CaV2O5 (calcium vanadium oxide) (space group Pmmn, no. 59) by r2SCAN (remark: not the ground state) -> maximum spin magnetic moment on a single atom 0.780 μ_B
AuCoF6 (gold cobalt fluoride) (space group P-1, no. 2), free-standing 2D crystal, 1 layer by HSE12 -> maximum spin magnetic moment on a single atom 3.270 μ_B
CoPbO6At (space group P312, no. 149), neutral H at an interstitial site (H(i)), 27-atom cell by r2SCAN (remark: doubtful) -> maximum spin magnetic moment on a single atom 0.706 μ_B
Ti2Mo2CN3 (space group P3m1), Sn substituting for Ti (next to 3 C and 3 N), 1 in 8 by LDA -> maximum spin magnetic moment on a single atom 0.000 μ_B
lithium hexachloroiridate(IV) (Li2IrCl6) (space group R-3, no. 148), free-standing 2D crystal, 1 layer by HSE06 -> maximum spin magnetic moment on a single atom 0.682 μ_B
Na3VBr6 (space group C2), (100) surface, 6.7 Å film by r2SCAN+D3(BJ) -> maximum spin magnetic moment on a single atom 1.884 μ_B
Cu4As4ClF19 (space group P1, no. 1) by rVV10 (remark: not the ground state) -> maximum spin magnetic moment on a single atom 0.728 μ_B
Ca2CoTeO6 (space group P21/c) by r2SCAN-L -> maximum spin magnetic moment on a single atom 2.626 μ_B [lab value: ordered moment 2.37 μB (for Co, at 2.2 K, by neutron diffraction, on a powder)]
indium vanadate-I, C dopant on an O site (C(O)) (site 4 of 5), 1 in 16 by LDA (remark: doubtful: differences from other cells or methods may come from unequal k-meshes, smearings or other settings) -> maximum spin magnetic moment on a single atom 1.398 μ_B
MnSnSe4 (manganese tin selenide) (space group P2/m, no. 10), free-standing 2D crystal, 2 layers by TASK -> maximum spin magnetic moment on a single atom 3.738 μ_B
RbMnI3 (rubidium manganese iodide) (space group P-1, no. 2) by r2SCAN -> maximum spin magnetic moment on a single atom 4.217 μ_B
ErSeO3Cl (space group Pnma), (010) surface, 10.4 Å film by HSE06 -> maximum spin magnetic moment on a single atom 2.957 μ_B
VAlF5 (vanadium aluminum fluoride) (space group Immm, no. 71), (001) surface, 7.6 Å film by PBEsol+U -> maximum spin magnetic moment on a single atom 2.840 μ_B
Cs5Br3I2 (space group C2/m, no. 12), S dopant on an I site (SI), 1 in 6 by HSE06 (remark: doubtful) -> maximum spin magnetic moment on a single atom 0.924 μ_B
LaFeF6 (lanthanum iron fluoride) (space group Fm-3m, no. 225) by r2SCAN -> maximum spin magnetic moment on a single atom 4.198 μ_B
MnCd15As32 (manganese cadmium arsenide) (space group I222, no. 23) by LDA -> maximum spin magnetic moment on a single atom 4.639 μ_B
Fr3IrF6 (francium iridium fluoride) (space group Fm-3m, no. 225), neutral Ir self-interstitial (Ir(i)), 30-atom cell by RS-DDH (remark: doubtful: differences from other cells or methods may come from unequal k-meshes, smearings or other settings) -> maximum spin magnetic moment on a single atom 0.705 μ_B
monoclinic ferric arsenate (space group P2_1/c, no. 14) by r2SCAN (remark: not the ground state) -> maximum spin magnetic moment on a single atom 3.973 μ_B [lab value: ordered moment 4.01 μB (for Fe, 4.2 K, time-of-flight neutron powder diffraction)]
Cs2ReFBr5 (space group I4mm, no. 107) by HSE06 (remark: not the ground state) -> maximum spin magnetic moment on a single atom 1.656 μ_B
MnBiO4 (manganese bismuth oxide), (110)-oriented film, about 8 Å thick (on the ordered crystal's own axes) by LDA -> maximum spin magnetic moment on a single atom 2.520 μ_B
La4Zr3O12 (lanthanum zirconium oxide) (space group R-3, no. 148), Cl dopant on an O site (ClO) (4-fold site), 1 in 24 by r2SCAN -> maximum spin magnetic moment on a single atom 0.134 μ_B
Ba2TiSnO6 (barium titanium tin oxide) (space group Fm-3m, no. 225), neutral Ti self-interstitial (Ti(i)), 40-atom cell by r2SCAN -> maximum spin magnetic moment on a single atom 0.606 μ_B
cadmium ferrite (CdFe2O4) (space group I4_1/amd, no. 141) by PBEsol -> maximum spin magnetic moment on a single atom 3.584 μ_B
Li2MnTeO6 (100) surface (space group C2, no. 5), 7.1 Å film by PBEsol -> maximum spin magnetic moment on a single atom 2.438 μ_B
RbRuF6 (space group R-3m) by r2SCAN+D3(BJ)-ATM -> maximum spin magnetic moment on a single atom 1.825 μ_B
GdNbO4 (space group C2/c), (010) surface, 5.5 Å film by HISS -> maximum spin magnetic moment on a single atom 6.906 μ_B
elpasolite-type K2LiFeF6 by r2SCAN+rVV10 -> maximum spin magnetic moment on a single atom 4.159 μ_B
SrReF6 (strontium rhenium fluoride) (space group Fm-3m, no. 225), (110) surface, 9.2 Å film by r2SCAN -> maximum spin magnetic moment on a single atom 1.746 μ_B
CaPuO4 (calcium plutonium oxide) (space group R-3m, no. 166) by PBEsol+U -> maximum spin magnetic moment on a single atom 2.473 μ_B
VGaF6 (vanadium gallium fluoride) (space group P-1, no. 2) by PBEsol -> maximum spin magnetic moment on a single atom 1.841 μ_B
Rb2VF2Cl4 (110) surface (space group C2/m, no. 12), 16.8 Å film by r2SCAN -> maximum spin magnetic moment on a single atom 0.800 μ_B
NaHoS2 (sodium holmium sulfide) (space group R-3m, no. 166), (10-10) surface, 4.5 Å film by PBEsol (remark: not the ground state) -> maximum spin magnetic moment on a single atom 3.794 μ_B